| Formula | Symmetry | System | experiment | Theory | Remark | Result |
|---|---|---|---|---|---|---|
| K3CrH6 | Fm-3m | (110) facet, 11.9 Å film | - | DFT-HSE06 | - | maximum site-projected spin moment 2.408 μB |
| K3ReH6 | Fm-3m | (110) facet, 9.0 Å film | - | PBEsol+SOC | doubtful | maximum site-projected spin moment 1.150 μB; largest magnitude of the atomic orbital moment μ_L 0.526 μB |
| PbMnBr4 | P2/m | two-dimensional structure, 3 layers | - | LDA+U | - | maximum site-projected spin moment 4.607 μB |
| Sc2CoSnO6 | R3 | substitutional nitrogen impurity at the oxygen site (N_{O}) (site 1 of 2), 1 in 24 | - | DFT-r2SCAN | - | maximum site-projected spin moment 2.843 μB |
| Li2RuSnO6 | Pnn2 | (100) facet, 7.4 Å film | - | vdW-DF | doubtful: the smearing may have much effect on the result | maximum site-projected spin moment 1.751 μB |
| SrCoO6At | P312 | neutral hydrogen interstitial (H_{i}), 27-atom cell | - | DFT-r2SCAN | doubtful | maximum site-projected spin moment 0.712 μB |
| Hf2Zr2VS10 | P3m1 | - | - | HSE06+D3(BJ) | - | maximum site-projected spin moment 1.138 μB |
| V2Pd9Bi | P4/mmm | neutral Pd vacancy (site 4 of 4), 24-atom cell | - | DFT-r2SCAN | - | maximum site-projected spin moment 1.945 μB |
| K2MnH6 | Fm-3m | - | - | DFT-r2SCAN | - | maximum site-projected spin moment 2.568 μB |
| InCdTiCl6 | P312 | - | - | DFT-HSE06 | - | maximum site-projected spin moment 0.882 μB |
| NiAsO4 | I41md | - | - | r2SCAN+rVV10 | - | maximum site-projected spin moment 0.996 μB |
| Ca3NiMnO6 | R-3c | - | ordered moment = 2.2 μB (for Mn, neutron powder diffraction) | mBJ | not the ground state | maximum site-projected spin moment 2.543 μB |
| MnPt2Al | P4/mmm | (110) surface, 8.0 Å film | - | PBEsol+SOC | not the ground state | maximum site-projected spin moment 4.037 μB; largest magnitude of the atomic orbital moment μ_L 0.021 μB |
| Cr3Al4 | I4/mmm | (100) facet, 6.0 Å film | - | DFT-r2SCAN | doubtful | maximum site-projected spin moment 3.792 μB |
| In2MnZr2S6 | C2/m | - | - | AM05 | not the ground state | maximum site-projected spin moment 4.414 μB |
| CrTi2ZrN4 | P4/mmm | substitutional niobium impurity at the zirconium site (Nb_{Zr}), 1 in 4 | - | HISS | - | maximum site-projected spin moment 2.602 μB |